Simulation summary

[PET-OMat-S (machine-learned potential)] Ge3Pd4Si [#6]: cell volume per atom = 16 Å3/atom
[r²SCAN] PdRu [#123]: cell volume per atom = 14 Å3/atom
[SevenNet-l3i5 (machine-learned potential)] YSc4Al2N7 [I4mm], -1.6% biaxial strain in the (100) plane: cell volume per atom = 11 Å3/atom
[GGA-PBE] ReO3-type tungsten trioxide, +1.5% uniaxial strain along [111]: cell volume per atom = 14 Å3/atom; vs experimental value: unstrained WO3 (P21/c): volume 13.24 Å³/atom (diffraction)
[GGA-PBEsol] Ge3S2Se [#139]: cell volume per atom = 20 Å3/atom
[SevenNet-0 (machine-learned potential)] Si3Sn2 [#8]: cell volume per atom = 26 Å3/atom
[GGA-PBEsol] GaN5Sb4 [#160]: cell volume per atom = 18 Å3/atom
[GGA-PBE] GaInSb2 [#156], -2% uniaxial strain along [1-100]: cell volume per atom = 33 Å3/atom